Simulation summary

Q: What does r2SCAN give for GeN₄Si₂ (Imma, no. 74) (+1.6% biaxial strain in the (001) plane)?
A: The volume is 9.0 Å3/atom.

Q: What does MACE-MPA-0 (machine-learned potential) give for Ba2FeI6 (Fm-3m)?
A: The volume is 38.7 Å3/atom.

As measured, InVO4 (Cmcm) at ambient pressure has a volume of 13.53 Å³/atom (diffraction).
Task: estimate the PBEsol result for indium vanadium oxide (InVO₄) (Cmmm, no. 65) (at 15 GPa).
Answer: volume 10.5 Å3/atom

Experimentally, unstrained OZn (P63mc) has a volume of 11.80 Å³/atom (diffraction).
Task: estimate the PBEsol result for wurtzite OZn (P6₃mc, no. 186) (-0.5% uniaxial strain along [11-20]).
Answer: volume 11.8 Å3/atom

As measured, HfN (Fm-3m) has a volume of 11.53 Å³/atom (diffraction).
Task: estimate the PBE result for rock-salt HfN (Fm3̄m, no. 225).
Answer: volume 11.8 Å3/atom

In the lab, ThSi2 (P6/mmm) shows a volume of 19.35 Å³/atom (diffraction).
Task: estimate the LDA result for thorium silicide (ThSi₂) (Fm3̄m, no. 225).
Answer: volume 25.0 Å3/atom

Experiment gives GaMo3 (Pm-3n) a volume of 15.06 Å³/atom (40 K, diffraction).
Task: estimate the PET-OMat-S (machine-learned potential) result for A15 GaMo₃.
Answer: volume 15.2 Å3/atom

Q: What does LDA give for intermetallic Ta₂MoCd (Fm3̄m, no. 225)?
A: The volume is 17.0 Å3/atom.